Computed values

## rutile GeO2 (100) surface in P4_2/mnm, slab thickness = 8.9 Å
HSE06@PBE results
ionization energy: 9.87 eV

## monoclinic GeSiN2O (001) surface in P2_1, slab thickness = 9.6 Å
GGA-PBE results
ionization energy: 6.46 eV

## monoclinic Zn2SeS in Cm
GGA-PBE results
remark: doubtful: it includes the strain energy of another functional's geometry
energy of mixing from ZnSe and ZnS in the P63mc structure: 10.38 meV/atom

## Y2ScAl3N6 in Pmmm
LDA results
remark: doubtful: it includes the strain energy of another functional's geometry
energy of mixing from YSc2N3 and YAl2N3 in the Pmmm structure: 107.8 meV/atom

## tetragonal InAl2PAs2 (100) surface in I-4m2, slab thickness = 6.1 Å
HSE06@PBE results
ionization energy: 5.51 eV

## face-centered cubic Co (111) surface, slab thickness = 16.2 Å
GGA-PBE results
work function: 5.00 eV
measured: Co (fcc, Fm-3m): work function = 5 eV

## trigonal NbMoS2Se2 in P3m1, neutral S antisite on the Nb site, 24-atom supercell at -0.8% (0001) epitaxial strain
PBE+D3(BJ) results
density of states within about 0.4 eV of the Fermi level: 0.170 states/eV per atom

## fluorite CaF2, Cl at the F position, 1 out of 16
GGA-PBE results
theoretical widest gap near the Fermi level: 6.481 eV
theoretical gap between filled and empty levels: 6.481 eV
measured: undoped CaF2 (Fm-3m): band gap = 12.5 eV

## trigonal InGaN2 in P3m1
HSE06@PBE results
theoretical band gap: 1.37 eV
measured: In0.5Ga0.5N (alloy, wurtzite, P63mc): band gap = 1.75 eV (film, 295 K, optical absorption)

## orthorhombic Zr3AlN in Cmcm, neutral Al antisite on the Zr site (15-fold site), 30-atom simulation cell, with respect to the elemental phases
PET-OMat-S (machine-learned potential) results
formation energy: 1.71 eV

## tetragonal Ca2SrPBi (110) surface in P4/mmm, slab thickness = 9.2 Å
MACE-MPA-0 (machine-learned potential) results
surface energy: 0.42 J/m²

## orthorhombic InAlN2 in Pmn2_1
MACE-MPA-0+D3(BJ) (machine-learned potential) results
volume: 12.7 Å³ per atom